First-principles data

At the r²SCAN+rVV10 level, Cs2NiSe16 (P42/nbc) shows a lattice thermal conductivity along a at 300 K by the Boltzmann equation in r2SCAN of 0.29 W/(m K), a lattice thermal conductivity along b at 300 K by the Boltzmann equation in r2SCAN of 0.29 W/(m K), a lattice thermal conductivity along c at 300 K by the Boltzmann equation in r2SCAN of 0.18 W/(m K), a free path beyond which half of the heat is carried at 300 K by the Boltzmann equation in r2SCAN of 3.3 nm, a mean lattice thermal conductivity with one isotope of each element at 300 K by the Boltzmann equation in r2SCAN of 0.26 W/(m K) and a share of the heat-carrying phonons' scattering that is by four-phonon collisions at 300 K by the Boltzmann equation in r2SCAN of 20.5 %.
At the r²SCAN level, BeW₆O₁₂ (R3̄, No. 148) shows a lattice thermal conductivity along a at 300 K by the Boltzmann equation in r2SCAN of 15.75 W/(m K), a lattice thermal conductivity along b at 300 K by the Boltzmann equation in r2SCAN of 15.75 W/(m K), a lattice thermal conductivity along c at 300 K by the Boltzmann equation in r2SCAN of 17.48 W/(m K), a free path beyond which half of the heat is carried at 300 K by the Boltzmann equation in r2SCAN of 273.5 nm, a mean lattice thermal conductivity with one isotope of each element at 300 K by the Boltzmann equation in r2SCAN of 16.41 W/(m K) and a share of the heat-carrying phonons' scattering that is by four-phonon collisions at 300 K by the Boltzmann equation in r2SCAN of 2.5 %.
At the r²SCAN level, KInSb₃P (Pnma, No. 62) (remark: without scattering by electrons) shows a lattice thermal conductivity along a at 300 K by the Boltzmann equation in r2SCAN of 0.71 W/(m K), a lattice thermal conductivity along b at 300 K by the Boltzmann equation in r2SCAN of 2.91 W/(m K), a lattice thermal conductivity along c at 300 K by the Boltzmann equation in r2SCAN of 0.54 W/(m K), a mean lattice thermal conductivity with one isotope of each element at 300 K by the Boltzmann equation in r2SCAN of 1.39 W/(m K) and a lattice thermal conductivity in its best direction at 300 K by the Boltzmann equation in r2SCAN of 2.91 W/(m K).
At the r²SCAN level, PmCu₂BS₄ (I4̄2m, No. 121) shows a lattice thermal conductivity along a at 300 K by the Boltzmann equation in r2SCAN of 2.64 W/(m K), a lattice thermal conductivity along b at 300 K by the Boltzmann equation in r2SCAN of 2.64 W/(m K), a lattice thermal conductivity along c at 300 K by the Boltzmann equation in r2SCAN of 2.06 W/(m K), a free path beyond which half of the heat is carried at 300 K by the Boltzmann equation in r2SCAN of 43.1 nm, a mean lattice thermal conductivity with one isotope of each element at 300 K by the Boltzmann equation in r2SCAN of 2.45 W/(m K) and a share of the heat-carrying phonons' scattering that is by four-phonon collisions at 300 K by the Boltzmann equation in r2SCAN of 15.5 %.
According to r²SCAN, Cs₂PbGe (R3, No. 146) has a lattice thermal conductivity along a at 300 K by the Boltzmann equation in r2SCAN of 0.17 W/(m K), a lattice thermal conductivity along b at 300 K by the Boltzmann equation in r2SCAN of 0.17 W/(m K), a lattice thermal conductivity along c at 300 K by the Boltzmann equation in r2SCAN of 0.17 W/(m K), a free path beyond which half of the heat is carried at 300 K by the Boltzmann equation in r2SCAN of 22.1 nm, a mean lattice thermal conductivity with one isotope of each element at 300 K by the Boltzmann equation in r2SCAN of 0.17 W/(m K) and a share of the heat-carrying phonons' scattering that is by four-phonon collisions at 300 K by the Boltzmann equation in r2SCAN of 12.0 %.
According to r²SCAN+rVV10, 4H-SnS2 (P63mc) has a lattice thermal conductivity along a at 300 K by the Boltzmann equation in r2SCAN of 15.90 W/(m K), a lattice thermal conductivity along b at 300 K by the Boltzmann equation in r2SCAN of 15.90 W/(m K), a lattice thermal conductivity along c at 300 K by the Boltzmann equation in r2SCAN of 1.85 W/(m K), a free path beyond which half of the heat is carried at 300 K by the Boltzmann equation in r2SCAN of 60.6 nm, a mean lattice thermal conductivity with one isotope of each element at 300 K by the Boltzmann equation in r2SCAN of 11.44 W/(m K) and a share of the heat-carrying phonons' scattering that is by four-phonon collisions at 300 K by the Boltzmann equation in r2SCAN of 4.4 %. As measured, SnS2 (P-3m1) has a thermal conductivity of 3.45 W/(m K) (nanostructure, 16 nm, in the basal plane, 295 K, microfabricated thermoelectric measurement platform).
According to r²SCAN, AgTa₃O₈ (Ibam, No. 72) has a lattice thermal conductivity along a at 300 K by the Boltzmann equation in r2SCAN of 3.70 W/(m K), a lattice thermal conductivity along b at 300 K by the Boltzmann equation in r2SCAN of 2.64 W/(m K), a lattice thermal conductivity along c at 300 K by the Boltzmann equation in r2SCAN of 2.82 W/(m K), a free path beyond which half of the heat is carried at 300 K by the Boltzmann equation in r2SCAN of 3.5 nm, a mean lattice thermal conductivity with one isotope of each element at 300 K by the Boltzmann equation in r2SCAN of 3.05 W/(m K) and a share of the heat-carrying phonons' scattering that is by four-phonon collisions at 300 K by the Boltzmann equation in r2SCAN of 12.3 %.
According to r²SCAN+rVV10, Ba₄Bi₂O (I4mm, No. 107) has a lattice thermal conductivity along a at 300 K by the Boltzmann equation in r2SCAN of 1.61 W/(m K), a lattice thermal conductivity along b at 300 K by the Boltzmann equation in r2SCAN of 1.61 W/(m K), a lattice thermal conductivity along c at 300 K by the Boltzmann equation in r2SCAN of 0.79 W/(m K), a free path beyond which half of the heat is carried at 300 K by the Boltzmann equation in r2SCAN of 15.3 nm, a mean lattice thermal conductivity with one isotope of each element at 300 K by the Boltzmann equation in r2SCAN of 1.33 W/(m K) and a share of the heat-carrying phonons' scattering that is by four-phonon collisions at 300 K by the Boltzmann equation in r2SCAN of 12.0 %.
According to r²SCAN, ordered Ga₀.₅Al₁.₅O₃ (Pna2₁, No. 33) has a lattice thermal conductivity along a at 300 K by the Boltzmann equation in r2SCAN of 7.84 W/(m K), a lattice thermal conductivity along b at 300 K by the Boltzmann equation in r2SCAN of 6.05 W/(m K), a lattice thermal conductivity along c at 300 K by the Boltzmann equation in r2SCAN of 5.18 W/(m K), a free path beyond which half of the heat is carried at 300 K by the Boltzmann equation in r2SCAN of 39.4 nm, a mean lattice thermal conductivity with one isotope of each element at 300 K by the Boltzmann equation in r2SCAN of 6.41 W/(m K) and a share of the heat-carrying phonons' scattering that is by four-phonon collisions at 300 K by the Boltzmann equation in r2SCAN of 14.2 %.
At the r²SCAN+rVV10 level, Cd₂ZnBe₇Te₁₀ (C2, No. 5) shows a lattice thermal conductivity along a at 300 K by the Boltzmann equation in r2SCAN of 8.96 W/(m K), a lattice thermal conductivity along b at 300 K by the Boltzmann equation in r2SCAN of 9.41 W/(m K), a lattice thermal conductivity along c at 300 K by the Boltzmann equation in r2SCAN of 9.15 W/(m K), a free path beyond which half of the heat is carried at 300 K by the Boltzmann equation in r2SCAN of 233.8 nm, a mean lattice thermal conductivity with one isotope of each element at 300 K by the Boltzmann equation in r2SCAN of 9.54 W/(m K) and a share of the heat-carrying phonons' scattering that is by four-phonon collisions at 300 K by the Boltzmann equation in r2SCAN of 6.9 %.
According to r²SCAN, Lu₄HfGe₂O₁₂ (Cm, No. 8) has a lattice thermal conductivity along a at 300 K by the Boltzmann equation in r2SCAN of 10.76 W/(m K), a lattice thermal conductivity along b at 300 K by the Boltzmann equation in r2SCAN of 13.08 W/(m K), a lattice thermal conductivity along c at 300 K by the Boltzmann equation in r2SCAN of 11.38 W/(m K), a free path beyond which half of the heat is carried at 300 K by the Boltzmann equation in r2SCAN of 98.3 nm, a mean lattice thermal conductivity with one isotope of each element at 300 K by the Boltzmann equation in r2SCAN of 11.81 W/(m K) and a share of the heat-carrying phonons' scattering that is by four-phonon collisions at 300 K by the Boltzmann equation in r2SCAN of 2.8 %.
According to r²SCAN+rVV10, MgAl₂SiP₄ (Pmc2₁, No. 26) has a lattice thermal conductivity along a at 300 K by the Boltzmann equation in r2SCAN of 30.03 W/(m K), a lattice thermal conductivity along b at 300 K by the Boltzmann equation in r2SCAN of 29.45 W/(m K), a lattice thermal conductivity along c at 300 K by the Boltzmann equation in r2SCAN of 28.04 W/(m K), a free path beyond which half of the heat is carried at 300 K by the Boltzmann equation in r2SCAN of 320.1 nm, a mean lattice thermal conductivity with one isotope of each element at 300 K by the Boltzmann equation in r2SCAN of 29.75 W/(m K) and a share of the heat-carrying phonons' scattering that is by four-phonon collisions at 300 K by the Boltzmann equation in r2SCAN of 6.6 %.
At the r²SCAN+rVV10 level, Cu4MgNb2Te8 (I-42m) shows a lattice thermal conductivity along a at 300 K by the Boltzmann equation in r2SCAN of 4.40 W/(m K), a lattice thermal conductivity along b at 300 K by the Boltzmann equation in r2SCAN of 4.40 W/(m K), a lattice thermal conductivity along c at 300 K by the Boltzmann equation in r2SCAN of 1.08 W/(m K), a free path beyond which half of the heat is carried at 300 K by the Boltzmann equation in r2SCAN of 67.2 nm, a mean lattice thermal conductivity with one isotope of each element at 300 K by the Boltzmann equation in r2SCAN of 3.34 W/(m K) and a share of the heat-carrying phonons' scattering that is by four-phonon collisions at 300 K by the Boltzmann equation in r2SCAN of 10.6 %.
At the r²SCAN+rVV10 level, Sr₄SiAs₄ (P4̄3n, No. 218) shows a lattice thermal conductivity along a at 300 K by the Boltzmann equation in r2SCAN of 2.24 W/(m K), a lattice thermal conductivity along b at 300 K by the Boltzmann equation in r2SCAN of 2.24 W/(m K), a lattice thermal conductivity along c at 300 K by the Boltzmann equation in r2SCAN of 2.24 W/(m K), a free path beyond which half of the heat is carried at 300 K by the Boltzmann equation in r2SCAN of 67.4 nm, a mean lattice thermal conductivity with one isotope of each element at 300 K by the Boltzmann equation in r2SCAN of 2.24 W/(m K) and a share of the heat-carrying phonons' scattering that is by four-phonon collisions at 300 K by the Boltzmann equation in r2SCAN of 3.0 %.
At the r²SCAN+rVV10 level, Ag₂Ti₂VO₆(PO₄) (P2₁, No. 4) shows a lattice thermal conductivity along a at 300 K by the Boltzmann equation in r2SCAN of 1.67 W/(m K), a lattice thermal conductivity along b at 300 K by the Boltzmann equation in r2SCAN of 1.57 W/(m K), a lattice thermal conductivity along c at 300 K by the Boltzmann equation in r2SCAN of 1.59 W/(m K), a free path beyond which half of the heat is carried at 300 K by the Boltzmann equation in r2SCAN of 2.0 nm, a mean lattice thermal conductivity with one isotope of each element at 300 K by the Boltzmann equation in r2SCAN of 1.64 W/(m K) and a share of the heat-carrying phonons' scattering that is by four-phonon collisions at 300 K by the Boltzmann equation in r2SCAN of 16.6 %.
According to r²SCAN, InAlO3 (R3c) has a lattice thermal conductivity along a at 300 K by the Boltzmann equation in r2SCAN of 12.32 W/(m K), a lattice thermal conductivity along b at 300 K by the Boltzmann equation in r2SCAN of 12.32 W/(m K), a lattice thermal conductivity along c at 300 K by the Boltzmann equation in r2SCAN of 13.06 W/(m K), a free path beyond which half of the heat is carried at 300 K by the Boltzmann equation in r2SCAN of 91.2 nm, a mean lattice thermal conductivity with one isotope of each element at 300 K by the Boltzmann equation in r2SCAN of 12.58 W/(m K) and a share of the heat-carrying phonons' scattering that is by four-phonon collisions at 300 K by the Boltzmann equation in r2SCAN of 3.0 %.
At the r²SCAN level, delafossite copper indium oxide shows a lattice thermal conductivity along a at 300 K by the Boltzmann equation in r2SCAN of 26.49 W/(m K), a lattice thermal conductivity along b at 300 K by the Boltzmann equation in r2SCAN of 26.49 W/(m K), a lattice thermal conductivity along c at 300 K by the Boltzmann equation in r2SCAN of 37.10 W/(m K), a free path beyond which half of the heat is carried at 300 K by the Boltzmann equation in r2SCAN of 151.1 nm, a mean lattice thermal conductivity with one isotope of each element at 300 K by the Boltzmann equation in r2SCAN of 30.78 W/(m K) and a share of the heat-carrying phonons' scattering that is by four-phonon collisions at 300 K by the Boltzmann equation in r2SCAN of 9.6 %.
According to r²SCAN, Zn₂AlTaN₄ (Pm, No. 6) has a lattice thermal conductivity along a at 300 K by the Boltzmann equation in r2SCAN of 8.36 W/(m K), a lattice thermal conductivity along b at 300 K by the Boltzmann equation in r2SCAN of 13.82 W/(m K), a lattice thermal conductivity along c at 300 K by the Boltzmann equation in r2SCAN of 8.53 W/(m K), a free path beyond which half of the heat is carried at 300 K by the Boltzmann equation in r2SCAN of 55.2 nm, a mean lattice thermal conductivity with one isotope of each element at 300 K by the Boltzmann equation in r2SCAN of 10.38 W/(m K) and a share of the heat-carrying phonons' scattering that is by four-phonon collisions at 300 K by the Boltzmann equation in r2SCAN of 7.3 %.
According to r²SCAN, ordered Mg₀.₅Zn₀.₅O (Pna2₁, No. 33) has a lattice thermal conductivity along a at 300 K by the Boltzmann equation in r2SCAN of 23.78 W/(m K), a lattice thermal conductivity along b at 300 K by the Boltzmann equation in r2SCAN of 24.20 W/(m K), a lattice thermal conductivity along c at 300 K by the Boltzmann equation in r2SCAN of 28.24 W/(m K), a free path beyond which half of the heat is carried at 300 K by the Boltzmann equation in r2SCAN of 159.8 nm, a mean lattice thermal conductivity with one isotope of each element at 300 K by the Boltzmann equation in r2SCAN of 26.87 W/(m K) and a share of the heat-carrying phonons' scattering that is by four-phonon collisions at 300 K by the Boltzmann equation in r2SCAN of 5.5 %.
At the r²SCAN+rVV10 level, Tl₂PdAs₄Se₆S₂ (P1̄, No. 2) shows a lattice thermal conductivity along a at 300 K by the Boltzmann equation in r2SCAN of 0.45 W/(m K), a lattice thermal conductivity along b at 300 K by the Boltzmann equation in r2SCAN of 0.30 W/(m K), a lattice thermal conductivity along c at 300 K by the Boltzmann equation in r2SCAN of 0.22 W/(m K), a free path beyond which half of the heat is carried at 300 K by the Boltzmann equation in r2SCAN of 4.8 nm, a mean lattice thermal conductivity with one isotope of each element at 300 K by the Boltzmann equation in r2SCAN of 0.33 W/(m K) and a share of the heat-carrying phonons' scattering that is by four-phonon collisions at 300 K by the Boltzmann equation in r2SCAN of 24.7 %.
At the r²SCAN level, Tm₂O₃ (thulium oxide) (C2/m, No. 12) shows a lattice thermal conductivity along a at 300 K by the Boltzmann equation in r2SCAN of 4.42 W/(m K), a lattice thermal conductivity along b at 300 K by the Boltzmann equation in r2SCAN of 5.93 W/(m K), a lattice thermal conductivity along c at 300 K by the Boltzmann equation in r2SCAN of 4.36 W/(m K), a free path beyond which half of the heat is carried at 300 K by the Boltzmann equation in r2SCAN of 33.9 nm, a mean lattice thermal conductivity with one isotope of each element at 300 K by the Boltzmann equation in r2SCAN of 4.91 W/(m K) and a share of the heat-carrying phonons' scattering that is by four-phonon collisions at 300 K by the Boltzmann equation in r2SCAN of 10.5 %. In experiments on Tm2O3 (Ia-3), the thermal conductivity is 9.64 W/(m K) (300 K).
At the r²SCAN level, Ba₂SiSb₄ (C2/m, No. 12) (remark: without scattering by electrons) shows a lattice thermal conductivity along a at 300 K by the Boltzmann equation in r2SCAN of 1.02 W/(m K), a lattice thermal conductivity along b at 300 K by the Boltzmann equation in r2SCAN of 1.54 W/(m K), a lattice thermal conductivity along c at 300 K by the Boltzmann equation in r2SCAN of 0.72 W/(m K), a mean lattice thermal conductivity with one isotope of each element at 300 K by the Boltzmann equation in r2SCAN of 1.12 W/(m K) and a lattice thermal conductivity in its best direction at 300 K by the Boltzmann equation in r2SCAN of 1.54 W/(m K).
At the r²SCAN+rVV10 level, CsRbCdSnTe₄ (P4̄2c, No. 112) shows a lattice thermal conductivity along a at 300 K by the Boltzmann equation in r2SCAN of 0.69 W/(m K), a lattice thermal conductivity along b at 300 K by the Boltzmann equation in r2SCAN of 0.69 W/(m K), a lattice thermal conductivity along c at 300 K by the Boltzmann equation in r2SCAN of 1.28 W/(m K), a free path beyond which half of the heat is carried at 300 K by the Boltzmann equation in r2SCAN of 19.7 nm, a mean lattice thermal conductivity with one isotope of each element at 300 K by the Boltzmann equation in r2SCAN of 0.90 W/(m K) and a share of the heat-carrying phonons' scattering that is by four-phonon collisions at 300 K by the Boltzmann equation in r2SCAN of 10.1 %.
At the r²SCAN level, Tm3YO6 (Ibca) shows a lattice thermal conductivity along a at 300 K by the Boltzmann equation in r2SCAN of 12.39 W/(m K), a lattice thermal conductivity along b at 300 K by the Boltzmann equation in r2SCAN of 12.23 W/(m K), a lattice thermal conductivity along c at 300 K by the Boltzmann equation in r2SCAN of 12.18 W/(m K), a free path beyond which half of the heat is carried at 300 K by the Boltzmann equation in r2SCAN of 140.3 nm, a mean lattice thermal conductivity with one isotope of each element at 300 K by the Boltzmann equation in r2SCAN of 12.27 W/(m K) and a share of the heat-carrying phonons' scattering that is by four-phonon collisions at 300 K by the Boltzmann equation in r2SCAN of 2.0 %.